Simulation summary

compound; space group; measured; theory; remark; volume per atom [Å^3/atom]
KI; Fm-3m; volume = 43.78 Å³/atom (diffraction); PBE; -; 46.3
akimotoite (MgSiO3); -; volume = 8.75 Å³/atom (diffraction); LDA; -; 8.6
BaSn2S5; Pccn; volume = 25.21 Å³/atom (293 K, diffraction); HSE06; -; 26.1
UB4; P4/mbm; volume = 9.96 Å³/atom (diffraction); revTPSS; -; 9.5
Fe2P-type Pt2Ge; P-62m; -; BEEF-vdW; -; 16.1
Tb4GaSbS9; Aea2; volume = 21.94 Å³/atom (293 K, diffraction); revPBE+D3; -; 21.1
zincospiroffite (Zn2Te3O8); -; volume = 14.82 Å³/atom (diffraction); B3LYP; it relaxed far from the starting structure; 16.7
BaZnOS; Cmcm; volume = 19.47 Å³/atom (240 K, diffraction); vdW-DF2; -; 21.3
chalcopyrite ZnGeAs2; -; volume = 22.40 Å³/atom (diffraction); PBEsol; -; 22.4
C15 CaAl2; Fd-3m; volume = 21.49 Å³/atom (diffraction); BLYP; -; 22.2
orthorhombic Fe7C3; Pnma; volume = 9.31 Å³/atom (diffraction); rev-vdW-DF2; -; 8.9
Mo2BC; Cmcm; -; LDA; -; 10.0
tetragonal Mo5Si3; -; volume = 14.17 Å³/atom (diffraction); r2SCAN+D4; -; 14.1
delta-TiH2; Fm-3m; volume = 7.25 Å³/atom (diffraction); optB86b-vdW; -; 7.1
CaNb2O6; Pbcn; volume = 12.41 Å³/atom (diffraction); r2SCAN+D4; -; 12.5
Sc5Sn3; P63/mcm; volume = 22.85 Å³/atom (diffraction); MACE-MPA-0 (a learned potential that was trained on PBE), at its own relaxed structure and not DFT's; -; 23.6